DFT results

r²SCAN predicts that Ni2MnSi [Pmmn] has a maximum on-site magnetic moment of 3.48 μ_B, a magnetisation μ_0M of 1.10 T, a magnitude of the spin polarisation P at the Fermi energy of 18 % and a FM stabilisation energy against the most favourable competing order of 51 meV per magnetic atom.
r²SCAN gives YFe4Co8 [I4/mmm] a maximum on-site magnetic moment of 2.93 μ_B, a magnetisation μ_0M of 1.77 T, a magnitude of the spin polarisation P at the Fermi energy of 68 % and a FM stabilisation energy against the most favourable competing order of 199.4 meV per magnetic atom.
r2SCAN+U predicts that CsFeO2 [Immm] has a maximum on-site magnetic moment of 3.61 μ_B, a magnetisation μ_0M of 0.00 T and a FM stabilisation energy against the most favourable competing order of -206 meV per magnetic atom. In the lab, CsFeO2 (Pbca) shows an ordered moment of 3.9 μB (for Fe, neutron powder diffraction).
r²SCAN gives Mn2GeO6 [P4_2/mnm] a maximum on-site magnetic moment of 2.43 μ_B, a magnetisation μ_0M of 0.00 T and a FM stabilisation energy against the most favourable competing order of -36 meV per magnetic atom.
HSE predicts that CuMnTeI [I2_12_12_1] has a maximum on-site magnetic moment of 4.49 μ_B, a magnetisation μ_0M of 0.00 T and a FM stabilisation energy against the most favourable competing order of -31 meV per magnetic atom.
r2SCAN+rVV10 gives Na4MoFe2As4 [I-42m] a maximum on-site magnetic moment of 2.81 μ_B, a magnetisation μ_0M of 0.00 T and a FM stabilisation energy against the most favourable competing order of -80.2 meV per magnetic atom.
GGA-PBE predicts that LiGd2FeO6 [P21/c] has a maximum on-site magnetic moment of 6.79 μ_B, a magnetisation μ_0M of 0.00 T and a FM stabilisation energy against the most favourable competing order of -11 meV per magnetic atom.
GGA-PBE predicts that Eu2NbMoN4 [P2/m] has a maximum on-site magnetic moment of 6.32 μ_B, a magnetisation μ_0M of 1.44 T and a magnitude of the spin polarisation P at the Fermi energy of 50 %.